Calculated properties

* CaNi₂Sn (space group P6₃/mmc, hexagonal): DFT-r2SCAN total magnetic moment per atom 0.00 μ_B/atom
* La4Mg (space group I4/m): DFT-r2SCAN total magnetic moment per atom 0.00 μ_B/atom
* Sc3IrC4 (space group C2/m): DFT-r2SCAN total magnetic moment per atom 0.00 μ_B/atom
* Y₄As₃ (space group R-3m, rhombohedral): rev-vdW-DF2 total magnetic moment per atom 0.00 μ_B/atom
* SrAgBi (space group P6₃/mmc, hexagonal): DFT-PBEsol total magnetic moment per atom 0.00 μ_B/atom
* BaAg₂GeS₄ (space group I222, orthorhombic): r²SCAN+rVV10 total magnetic moment per atom 0.00 μ_B/atom
* AgUF₆ (space group P4₂/m, tetragonal): r²SCAN+U total magnetic moment per atom 0.00 μ_B/atom
* Sr2FeAlO6 (space group Fm-3m): r²SCAN+U total magnetic moment per atom 0.00 μ_B/atom
* BaCrTeO₆ (space group C2, monoclinic): DFT-r2SCAN total magnetic moment per atom 0.00 μ_B/atom
* ZnAlAsSe (space group R3m, rhombohedral): DFT-HSE06 total magnetic moment per atom 0.00 μ_B/atom
* TbCo₄Ga (space group P6/mmm, hexagonal): DFT-r2SCAN (remark: 4f moments left out) total magnetic moment per atom 0.00 μ_B/atom [measured: TbCo4Ga (alloy, P6/mmm): saturation moment per atom = 0.6667 μB (4 K, magnetisation to 9 T)]
* InSnBr₃ (space group R3c, rhombohedral): r²SCAN+rVV10 total magnetic moment per atom 0.00 μ_B/atom
* MgZnS2 (space group Pmn21): r²SCAN+rVV10 total magnetic moment per atom 0.00 μ_B/atom
* La2Ni3Ga (space group P63/mmc): DFT-r2SCAN (remark: the magnetic order is undecided) total magnetic moment per atom 0.05 μ_B/atom
* Ni₂MnTi₃(AsO₄)₆ (space group R3, rhombohedral): r²SCAN+U (remark: the magnetic order is undecided) total magnetic moment per atom 0.03 μ_B/atom
* Cu₂Ga₂Te₃Se (space group C2, monoclinic): r²SCAN+rVV10 total magnetic moment per atom 0.00 μ_B/atom
* Li₂MgZrO₄ (space group I-4m2, tetragonal): DFT-r2SCAN total magnetic moment per atom 0.00 μ_B/atom
* Ba2(CN2)F2 (space group P-3m1): DFT-r2SCAN total magnetic moment per atom 0.00 μ_B/atom
* pyrite-type RhSe₂: DFT-r2SCAN total magnetic moment per atom 0.00 μ_B/atom
* In₄Sb₃P (space group I-42m, tetragonal): DFT-HSE06 total magnetic moment per atom 0.00 μ_B/atom
* CsLi6NbO6 (space group R-3m): DFT-HSE06 total magnetic moment per atom 0.00 μ_B/atom
* MgRhP (space group Pnma): r²SCAN+rVV10 total magnetic moment per atom 0.00 μ_B/atom
* NaErTi2O6 (space group Pmn21): r²SCAN+rVV10 (remark: 4f moments left out) total magnetic moment per atom 0.00 μ_B/atom
* 3R-MoTe₂: r²SCAN+rVV10 total magnetic moment per atom 0.00 μ_B/atom